| formula | space group | case | functional | theoretical smallest direct gap [eV] | experiment |
|---|---|---|---|---|---|
| BiAl3O6 | R3 | - | DFT-PBE | 2.823 | - |
| WMoS4 | - | sheet, -0.75% uniaxial strain along a shortest lattice vector | DFT-HSE06 | 2.271 | - |
| AlGaBP3 | P3m1 | - | DFT-PBE | 1.093 | - |
| Ta2O5 | I4/mmm | at 5 GPa | LAK | 2.415 | Ta2O5 (Amm2) at ambient pressure: band gap = 4.0 eV (powder, diffuse reflectance) |